Formula; Space group; Case; Theory; V/N [A^3/atom]; lab value
ScZr2Ga2; No. 127; -; r2SCAN; 20; -
Na2(NO2)(NO3); No. 5; -; r2SCAN; 12; -
NaPoI; No. 129; -; PBE; 43; -
chalcopyrite ZnSnP2; I-42d; -; HSE06; 23; -
LiAlSeS; Cc; -; HSE06; 22; -
Na2O; No. 136; -; r2SCAN; 16; Na2O (Fm-3m): volume 14.25 Å³/atom (diffraction)
K2ZrS3; Cmcm; no spin; r2SCAN; 29; -
NaLa2O2(PO4); C2; -; r²SCAN+rVV10; 15; -
Ca(OCN)2; Immm; -; rev-vdW-DF2; 13; -
Lu2O2ClF; No. 129; -; optB86b-vdW; 14; -
LuCl3; No. 12; -; r²SCAN+rVV10; 28; -
LaNi2B2C2; No. 139; -; PBE; 12; -
ReAlGe; No. 107; -; r2SCAN; 14; -
Li2Cd3H; P-3m1; -; r2SCAN; 16; -
YScSe2; P63/mmc; -; r2SCAN; 23; -
Ta2ReB2; No. 127; -; r2SCAN; 12; -
wurtzite NH4F; -; -; r²SCAN+D3; 10; volume 10.17 Å³/atom (diffraction)
AcCl; No. 194; -; r²SCAN+rVV10; 29; -
La4Rh3; No. 220; -; r2SCAN; 26; volume 25.70 Å³/atom (diffraction)
MgIrSb; No. 216; -; r2SCAN; 20; -
NaMgSb; No. 129; -; r2SCAN; 27; volume 27.57 Å³/atom (diffraction)
LiScPt; No. 216; -; PBE; 20; -
ScPdGa; No. 62; -; r2SCAN; 17; -
alpha-Rb2CO3; No. 194; -; r2SCAN; 18; Rb2CO3 (P21/c): volume 17.97 Å³/atom (diffraction)
Mg2ZnP2; No. 156; -; r2SCAN; 18; -
RbY(SeO3)2; No. 62; -; r2SCAN; 18; volume 17.33 Å³/atom (298 K, diffraction)
Li7BaZn; No. 25; -; r2SCAN; 25; -
Li4Ba3CaAs4; P63/mmc; -; r2SCAN; 26; -
Y2Rh3Ga; No. 166; -; r2SCAN; 18; -
CdInGaSe4; No. 82; -; r2SCAN; 27; -
La2W3O12; No. 15; -; r2SCAN; 15; -
KSb; No. 77; -; r²SCAN+rVV10; 38; KSb (P21/c): volume 37.95 Å³/atom (diffraction)